Calculated properties

| compound | space group | case | theory | remark | result | experimental value |
|---|---|---|---|---|---|---|
| half-Heusler DyPtBi | - | (001) in-plane biaxial strain of -2.25%, no out-of-plane cell relaxation | DFT-PBE | - | average nearest-neighbor distance 2.892 angstrom; shortest Dy–X distance (X in the first shell) 2.892 angstrom; longest Dy–X distance (X = first-shell neighbor) 2.892 angstrom | - |
| FePt2Ni | Pmmm | +2.4% uniaxial strain along [001] | DFT-PBEsol | - | density of electronic states g(E) within roughly 0.2 eV on either side of the Fermi level 1.087 states/eV per atom; ⟨vF⟩ 3.088 10⁵ m/s; spin polarization near the Fermi level -28.61 %; maximum local spin moment 2.961 Bohr magnetons; ΔE vs. the undeformed cell 6.125 meV atom⁻¹; σ (uniaxial, tension positive) 5.941 GPa | - |
| Hf3ZrSe8 | P2/m | +1.5% biaxial strain in the (100) plane, other dimensions held | PBE+D3(BJ) | - | average nearest-neighbor distance 2.682 angstrom; shortest Se–X distance (X in the first shell) 2.680 angstrom; longest Se–X distance (X = first-shell neighbor) 2.697 angstrom | - |
| Mg2Cd2CaZnS6 | Cm | - | DFT-PBEsol | - | elastic Debye temperature θD 241.3 K | - |
| Ga5AlP3As3 | Cm | - | HSE06@PBE | - | calculated lowest direct bandgap 1.865 eV | - |
| HfTiN2 | Pmmn | +0.75% biaxial strain in the (001) plane | PET-OMAD-S (machine-learned potential) | - | cell volume per atom 10.5 Å^3/atom | - |
| LiLaHfTiO6 | F-43m | at p = 10 GPa | DFT-PBEsol | doubtful | directional harmonic mean hole mass ⟨1/mh*⟩⁻¹ 1.374 m_0 | - |
| Pb2SSe | R-3m | +1% biaxial strain in the (0001) plane | DFT-PBE | - | calculated lowest direct bandgap 0.585 eV | unstrained PbS0.5Se0.5 (alloy, Fm-3m): band gap 0.33 eV (300 K) |
| CoBrCl | - | two-dimensional (2D) nanosheet | DFT-r2SCAN | - | calculated band-gap energy 1.49 eV | - |
| In2AlP2As | P3m1 | -3% isotropic strain within the (0001) plane | AM05 | - | electron effective mass 0.07 m_0 | - |
| AgTlSe | Pnma | on the lattice of AgTlTe | DFT-r2SCAN | - | bulk modulus K 24 GPa | - |
| Co2RuSi | Fm-3m | - | LAK | - | density of electronic states g(E) within roughly 0.2 eV on either side of the Fermi level 0.416 states/eV per atom; ⟨vF⟩ 5.718 10⁵ m/s; spin polarization near the Fermi level -18.63 %; maximum local spin moment 1.898 Bohr magnetons | - |
| BaYMn2O5 | P4/mmm | - | LDA (VWN) | not the ground state | density of electronic states g(E) within roughly 0.2 eV on either side of the Fermi level 0.367 states/eV per atom; spin polarization near the Fermi level -9.90 %; maximum local spin moment 3.160 Bohr magnetons | BaYMn2O5 (P4/nmm): ordered moment 3.91 μB (for Mn, powder neutron diffraction) |
| ordered Ga0.25Al0.75N | P-43m | at p = 4 GPa | HSE06@PBE | - | calculated band-gap energy 4.71 eV | Ga0.25Al0.75N (alloy, wurtzite, P63mc): band gap 5.25 eV (film, 300 K, deep-UV photoluminescence) |
| TlRbSn2I6 | P4/mmm | - | PET-OMat-S (machine-learned potential) | - | cell volume per atom 48.8 Å^3/atom | - |
| La2TiGaO6 | P4/mmm | - | PET-OMat-S (machine-learned potential) | - | elastic stiffness c44 57.47 GPa; Poisson's ratio (Voigt–Reuss–Hill average) 0.316; longitudinal sound velocity vl (polycrystalline) 6.390 km/s; transverse elastic wave velocity in the polycrystal 3.317 km/s; elastic Debye temperature θD 479.7 K | - |
| LaNi3Sn2 | P6/mmm | - | PET-OMat-S (machine-learned potential) | - | bulk modulus K 102 GPa | - |
| TiTaNb4N6 | P3m1 | - | DFT-PBE | - | E_form -1.10 eV/atom | - |
| Sc2LuAlO6 | P-6m2 | at p = 1.5 GPa | r2SCAN0 | - | calculated band-gap energy 6.38 eV | - |
| ScGe2NbO6 | Amm2 | -1% isotropic strain within the (001) plane | GLLB-SC | - | calculated band-gap energy 4.66 eV | - |
| LuInGa2O6 | P-3m1 | - | DFT-PBEsol | without LO-TO splitting | top zone-centre optical mode 681 cm^-1 | - |
| lithium orthotellurate (Li6TeO6) | R-3 | (0001) in-plane biaxial strain of +3.6%, no out-of-plane cell relaxation | HSE06@PBE | - | calculated band-gap energy 4.52 eV | - |
| ordered Sn0.2Si0.8 | R-3m | +1.2% isotropic strain within the (10-10) plane | GFN1-xTB (tight binding) | - | ΔE vs. the undeformed cell 3.031 meV atom⁻¹; direction-averaged in-plane stress σip (positive for tension) 1.665 GPa | - |
| copper gallium disulfide (CuGaS2) | P3m1 | +1% isotropic strain within the (10-10) plane | DFT-PBE | - | cell volume per atom 19.7 Å^3/atom | unstrained CuGaS2 (I-42d): volume 18.75 Å³/atom (diffraction) |
| fcc cobalt | - | ferromagnetic | PW91 | - | density of electronic states g(E) within roughly 0.4 eV on either side of the Fermi level 1.208 states/eV per atom; spin polarization near the Fermi level -63.30 %; maximum local spin moment 1.617 Bohr magnetons | Co (cubic close-packed (fcc), nanocrystalline, Fm-3m): ordered moment 1.8 μB (film, 21.6 nm, for Co, 300 K, SQUID magnetometry) |
| B2 cobalt aluminide | - | - | DFT-PBE | - | density of electronic states g(E) within roughly 0.2 eV on either side of the Fermi level 0.451 states/eV per atom; ⟨vF⟩ 3.070 10⁵ m/s | - |
| WTiO4 | Cmmm | +1% isotropic strain within the (010) plane | TPSS | - | density of electronic states g(E) within roughly 0.2 eV on either side of the Fermi level 0.610 states/eV per atom | - |
| lanthanum hexaboride (LaB6) | Pm-3m | - | DFT-r2SCAN | - | minimum optical phonon frequency ω_min at the Γ point (imaginary modes negative) 191.2 cm^-1 | - |
| Li2PbGeSe4 | I-4 | - | PET-MAD-S 1.6 (machine-learned potential) | - | elastic stiffness c11 36.57 GPa; elastic stiffness c12 23.53 GPa; elastic stiffness c13 25.77 GPa; elastic stiffness c33 40.36 GPa; elastic stiffness c44 -8.51 GPa | - |
| Co3Pd | C2/m | NSP calculation | DFT-PBE | doubtful: it includes the strain energy of another functional's geometry | total energy with respect to the ferromagnetically initialised solution 294.8 meV per Co atom | - |
| Mg3H4O5 | P-3m1 | ε_[1-100] = -1%, uniaxial | r2SCAN+D3(BJ) | - | directional harmonic mean hole mass ⟨1/mh*⟩⁻¹ 1.337 m_0; ΔE vs. the undeformed cell 0.584 meV atom⁻¹; σ (uniaxial, tension positive) -1.896 GPa | - |
| LiCoF4 | I41/amd | - | PBE0 | - | total magnetic moment per atom 0.67 Bohr magnetons per atom | - |